Computed values

## zinc-blende ZnS, under 4 GPa
PBE results
ε∞ (isotropic average): 5.893
experimental value: ZnS (F-43m) at ambient pressure: electronic permittivity 5.13

## Li3Te4VO12 [P1]
PBEsol results
remark: doubtful: it includes the strain energy of another functional's geometry
formation energy: -1.5 eV per atom

## Ni2CoFeB2 [Fmm2]
PBE results
density of electronic states g(E) within roughly 0.2 eV on either side of the Fermi level: 0.929 states/eV per atom
electron spin polarization in an energy window around EF: -36.15 %
maximum atom-resolved spin moment: 1.839 μ_B

## NaLuH2F2 [R3m]
PBE0@PBE results
theoretical min. direct gap: 6.398 eV

## MoAg [Cmmm], +2% uniaxial strain along [001], other dimensions held
PET-OMAD-S (machine-learned potential) results
remark: without LO-TO splitting
top zone-centre optical mode: 194 cm⁻¹

## cubic perovskite NbKO3
PBEsol results
lattice parameter a: 3.986 Å
volumetric mass density: 4.719 g cm⁻³
mean nearest-neighbour (NN) spacing: 2.158 Å
shortest K–X distance (X in the first shell): 2.819 Å
maximum first-shell bond length around potassium: 2.819 Å
experimental value: a = 4.02 Å (perovskite, cubic perovskite cell), density 4.634 g/cm³ (cubic perovskite, calculated from crystal structure)

## MnHgS2 [Cm], (001) biaxial strain, ε = -1.6%
PBE results
V/N: 23 Å³/atom

## GeSi3O8 [Cmmm], biaxially strained by +3% in the (010) plane, cell otherwise fixed
r2SCAN results
theoretical min. direct gap: 3.529 eV

## Zn4MgS5 [R3m]
MACE-MPA-0+D3(BJ) (machine-learned potential) results
V/N: 20 Å³/atom

## FeRe2YO8 [P2/c]
PBE+U results
formation energy: -2.3 eV per atom

## TaKO3 [Pm-3m], biaxially strained by -3.6% in the (001) plane, cell otherwise fixed
PBEsol results
mean nearest-neighbour (NN) spacing: 2.097 Å
shortest Ta–X distance (X in the first shell): 1.923 Å
maximum first-shell bond length around tantalum: 1.995 Å

## Ge3N4 [P31c], +2.4% uniaxial strain along [0001]
SevenNet-0 (machine-learned potential) results
ΔE vs. the undeformed cell: 5.134 meV atom⁻¹
uniaxial normal stress (compression negative): 5.332 GPa

## Sc2BeP2Te [P-6m2]
PBE results
formation energy: -0.8 eV per atom

## HgCd2S3 [Imm2], (001) biaxial strain, ε = -2.25%
PBEsol results
remark: without LO-TO splitting
top zone-centre optical mode: 296 cm⁻¹

## Ga2O3 [R-3c], constrained to the Sc2O3 lattice
PBE results
theoretical min. direct gap: 0.958 eV
experimental value: unstrained Ga2O3 (β, monoclinic, C2/m): smallest direct gap 4.76 eV

## PbHgSe2 [P3m1]
HSE06@PBE results
theoretical min. direct gap: 1.289 eV

## In2TeS [Fmmm], [001] axis strained uniaxially by -0.8%
PET-MAD-S 1.6 (machine-learned potential) results
V/N: 30 Å³/atom

## BiPTe2 [P3m1], constrained to the BiAsTe2 lattice
PBE+D3(BJ) results
remark: doubtful
arithmetic mean of the Voigt and Reuss shear moduli: 24.83 GPa
aggregate Young's modulus Y (VRH): 60.25 GPa
c11: 77.35 GPa
c12: 16.77 GPa
c13: 22.56 GPa
c33: 44.69 GPa

## ReBaO3 [P6_3/mmc]
SevenNet-l3i5 (machine-learned potential) results
remark: doubtful: it relaxed to a cell whose proportions differ from the given one's by over 8%
V/N: 16 Å³/atom

## Cu2TiZr [Pmma]
PBE results
lattice parameter a: 4.083 Å
lattice parameter b: 3.077 Å
c-axis length: 10.34 Å
volumetric mass density: 6.807 g cm⁻³
mean nearest-neighbour (NN) spacing: 2.604 Å

## Zr2InC MAX phase [P63/mmc], -1% biaxial strain in the (0001) plane
PBEsol results
ΔE vs. the undeformed cell: 3.496 meV atom⁻¹
mean in-plane normal stress in the tension-positive convention: -3.067 GPa

## MoW [P2_1/m]
PBE results
minimum pair distance r_min around W sites: 2.743 Å

## Ga3AsSb2 [I-4m2]
PET-OMat-S (machine-learned potential) results
V/N: 28 Å³/atom

## LiBS2 [P3m1], +2% uniaxial strain along [0001], other dimensions held
r2SCAN results
electron effective mass m*: 0.39 m_0